At the WC level, monoclinic ordered Mg0.25Zn0.25Cd0.5O (space group Pm, No. 6) shows a formation energy of -1.57 eV atom⁻¹.
At the TPSS level, monoclinic ordered Hf0.5Zr0.5O2 (space group Pc, No. 7) (remark: doubtful: it includes the strain energy of another functional's geometry) shows a formation energy of -3.57 eV atom⁻¹.
At the r2SCAN level, marcasite-type osmium diphosphide shows a formation energy of -0.61 eV atom⁻¹. In experiments on it, the formation enthalpy is -33 kcal/mol (298 K).
According to PBE, Ti2Co3GeSi3 (space group Amm2) has a formation energy of -0.45 eV atom⁻¹.
According to PBE, a freestanding sheet of ordered Al0.125Ga0.875Te0.25Se0.25S0.5 has a formation energy of -0.56 eV atom⁻¹.
According to PBEsol+D3, trigonal ordered InTe0.5Se0.5 (space group P3m1, No. 156) (remark: doubtful: it includes the strain energy of another functional's geometry) has a formation energy of -0.37 eV atom⁻¹.
At the LDA level, monoclinic CaMg2I6 (space group C2/m, No. 12) (remark: doubtful: it includes the strain energy of another functional's geometry) shows a formation energy of -1.62 eV atom⁻¹.
According to PBE, YSc2AlN4 (space group P2/m) has a formation energy of -1.51 eV atom⁻¹.
According to PBEsol, cubic Nb3Au (space group Pm-3n, No. 223) has a formation energy of -0.11 eV atom⁻¹.
At the r2SCAN level, monoclinic B2PN (space group Cm, No. 8) shows a formation energy of -0.33 eV atom⁻¹.
At the PBEsol+D3(BJ) level, cubic spinel cadmium indium oxide shows a formation energy of -1.56 eV atom⁻¹.
According to LDA, orthorhombic calcium manganese oxide (remark: not the ground state) has a formation energy of -2.77 eV atom⁻¹. As measured, CaMnO3 (Pnma) has a formation enthalpy of -1238 kJ/mol (powder).
According to SevenNet-l3i5+D3(BJ) (machine-learned potential), hexagonal TiO2 (titanium(IV) oxide) (space group P6_222, No. 180) has a formation energy of -2.92 eV atom⁻¹. Experiment gives TiO2 (phase not stated) a formation enthalpy of -944.7 kJ/mol (298 K).
According to LDA, monoclinic YTaO4 (yttrium orthotantalate) (space group P2/c, No. 13) has a formation energy of -3.67 eV atom⁻¹. When it is measured, the formation enthalpy is -3.571 eV/atom (M' monoclinic, powder, 298 K, oxide melt solution calorimetry with literature oxide enthalpies).
At the PBEsol level, orthorhombic Cd2SnO4 (dicadmium stannate) (space group Pbam, No. 55) shows a formation energy of -1.39 eV atom⁻¹.
According to r2SCAN, InVO3 (space group R32) (remark: doubtful: it includes the strain energy of another functional's geometry) has a formation energy of -2.17 eV atom⁻¹.